First-principles data

Task: estimate the HSE06 result for wolframite-type MgWO4 (P2/c).
Answer: theoretical smallest direct gap 4.851 eV
As measured, it has an optical gap of 4.17 eV (at an unstated temperature, by ultraviolet–visible spectroscopy, on a sample made by solid-state reaction).

Q: What does B1WC give for CaReF6 (R-3) (-0.8% uniaxial strain along [0001])?
A: The extinction coefficient at 589 nm is 0.000.

Task: estimate the HSE06 result for HgZnSeTe (Pmm2) (on the lattice of CdZnSeTe).
Answer: theoretical smallest direct gap 0.727 eV

Task: estimate the LDA result for SrAl2 (P6/mmm) (on the lattice of SrGa2).
Answer: density of states within about 0.2 eV of the Fermi level 0.561 states/eV per atom and mean Fermi velocity 4.786 10⁵ m/s

Task: estimate the r2SCAN result for AsCu$_3$Se$_4$ (Pm) (constrained to the Cu$_3$AsS$_4$ lattice).
Answer: mean distance to the nearest neighbour 2.320 Å and mean distance from the Se site to its 4 nearest neighbours 2.446 Å

Q: What does r2SCAN give for KOS$_2$V$_2$ (P4/mmm)?
A: The theoretical band gap is 0.0 eV.

Q: What does HSE06 give for Mn$_2$MoN (R3m) (+2% biaxial strain in (11$\bar{2}$0), no Poisson relaxation)?
A: The magnetic moment is 1.3 μB per atom.

Q: What does PBEsol+D3(BJ) give for germanium disulfide (P4$_2$/nmc) (at a pressure of 1 GPa) (remark: doubtful: it relaxed to a cell whose proportions differ from the given one's by over 8%)?
A: The theoretical band gap is 1.0 eV.
Measurements on GeS2 (amorphous) at ambient pressure find an optical gap of 3.2 eV (298 K, approximate).